1. GeVO4F [P21/m]: r²SCAN+rVV10 V/N 12.2 Å³/atom
2. Ag4CuI5 [P-1]: r²SCAN+rVV10 V/N 31.0 Å³/atom
3. P2S3 [P2/c]: r²SCAN+rVV10 V/N 22.8 Å³/atom
4. three-layer Aurivillius La2Bi2Ti3O12: HSE V/N 12.6 Å³/atom
5. NiBeSi [F-43m]: r²SCAN V/N 11.8 Å³/atom
6. Na2BaO [P4/nmm]: r²SCAN V/N 29.3 Å³/atom
7. PbTiO3 [R3m]: r²SCANh V/N 12.4 Å³/atom [lab value: PbTiO3 (P4mm): volume = 12.63 Å³/atom (diffraction)]
8. LuSe2 [Pnma]: vdW-DF-cx V/N 26.9 Å³/atom
9. LiSrCa4BiS2F10 [I4mm]: r²SCAN+rVV10 V/N 15.2 Å³/atom
10. NaSc5Ni4Bi4Te2 [P3m1]: r²SCAN V/N 22.3 Å³/atom
11. CoCr(BO3)2 [R-3]: r²SCAN+U V/N 8.3 Å³/atom
12. Mn2Ti3GeO12 [C2/m]: r²SCAN+U V/N 9.9 Å³/atom
13. InPb [P63/mmc]: r²SCAN V/N 29.0 Å³/atom
14. Ca2Al3C4 [R-3m]: r²SCAN V/N 13.4 Å³/atom
15. Ta2Fe2SnTe [P-4m2]: r²SCAN+rVV10 V/N 17.1 Å³/atom
16. Zn4Si10O23F2 [C2]: r²SCAN V/N 14.1 Å³/atom